Calculated properties

| compound | symmetry | method | calculated band gap [eV] | measured |
|---|---|---|---|---|
| AlSiS3 | P-31m | hybrid DFT (HSE06) | 3.1 | - |
| Cs₂InI₅ | I4mm, no. 107 | hybrid DFT (HSE06) | 2.4 | - |
| C₁₅H₁₈O₂S | P2₁, no. 4 | hybrid DFT (HSE06) | 4.2 | - |
| LaTiTaO₆ | Pna2₁, no. 33 | DFT (r2SCAN) | 3.5 | - |
| pyrite-type manganese diselenide | - | hybrid DFT (HSE06) | 1.6 | - |
| Ba₂Ag₁₅Ga₂ | R-3m, no. 166 | DFT (r2SCAN) | 0.0 | - |
| Eu₂LuS₃ | P-3m1, no. 164 | hybrid DFT (HSE06) | 0.0 | - |
| LaGaOS2 | Pbcm | hybrid DFT (HSE06) | 3.0 | band gap = 3.0 eV (diffuse reflectance) |
| Cu₃Nb₂O₈ | P-1, no. 2 | hybrid DFT (HSE06) | 3.5 | Cu3Nb2O8 (P-1): band gap = 2.5 eV (film, 145 nm, 295 K, UV-vis absorption edge) |
| C24H20Cl2N4 | P-1 | hybrid DFT (HSE06) | 3.2 | - |
| Sr3Ca3TiS8 | R-3m | hybrid DFT (HSE06) | 2.6 | - |
| CrAl3 | C2/m | hybrid DFT (HSE06) | 0.0 | - |
| Zn₂AuInS₄ | I-42m, no. 121 | hybrid DFT (HSE06) | 1.6 | - |
| C₁₃H₁₀ClI₂N | C2/c, no. 15 | hybrid DFT (HSE06) | 2.2 | - |
| Pt₂TiSi | Cmcm, no. 63 | DFT (r2SCAN) | 0.0 | - |
| CdMnIn₂Cl₆ | R-3, no. 148 | hybrid DFT (HSE06) | 3.6 | - |
| Ba₂Bi₂O₂Se₃ | C2/m, no. 12 | hybrid DFT (HSE06) | 1.9 | - |
| BN₂S₂OF₇ | P2₁/m, no. 11 | hybrid DFT (HSE06) | 7.5 | - |
| Tl₂TcOF₅ | Fmm2, no. 42 | hybrid DFT (HSE06) | 1.4 | - |
| Na₂BSO₄F₃ | P-1, no. 2 | hybrid DFT (HSE06) | 8.0 | - |
| Ti₂NbAuC | P4/mmm, no. 123 | DFT (r2SCAN) | 0.0 | - |
| NbRhSi | Pnma, no. 62 | hybrid DFT (HSE06) | 0.0 | - |
| CsPH₂Cl₈ | P-1, no. 2 | hybrid DFT (HSE06) | 3.4 | - |
| YMn₂Ga₄ | I4/mmm, no. 139 | DFT (r2SCAN) | 0.0 | - |